Simulation summary

* Hf1 O3 Sr1 (space group Cmcm), (010) in-plane biaxial strain of +3%, no out-of-plane cell relaxation: r²SCAN+D3(BJ) mean clamped-ion dielectric constant 4.068, long-wavelength refractive index n∞ averaged over polarisation directions 2.017
* Co1 Ir3 Sc6 Sn2 (space group I4mm): HSE06 DOS within ~0.4 eV of EF 0.310 states/eV per atom, spin polarization near the Fermi level 2.21 %, largest local magnetic moment (spin contribution) 1.762 μ_B
* Pb3Si5 (space group Pmm2): HSE12s calculated VBM–CBM gap 0.0 eV
* Ge1 Pd1 Ti1 (space group P-62m), (0001) plane strained biaxially by +3.6%: r2SCAN (remark: without LO-TO splitting) ω_max(Γ) 247 cm^-1
* delta-WN (space group P-6m2), -1% biaxial strain in the (10-10) plane: SevenNet-0 (machine-learned potential) average volume per atom 10 Å³/atom [experimental value: unstrained WN (P-6m2): volume 10.23 Å³/atom (diffraction)]
* Ga2Al2N3P (space group P3m1): HSE06 lowest q = 0 optical phonon frequency ν_opt (minus sign if imaginary) 77.07 cm^-1
* Ca1 Cu2 P2 (space group P-3m1): PET-OMAD-S (machine-learned potential) lowest q = 0 optical phonon frequency ν_opt (minus sign if imaginary) 91.16 cm^-1
* B7N4As3 (space group I-4m2): GFN1-xTB (tight binding) calculated VBM–CBM gap 1.0 eV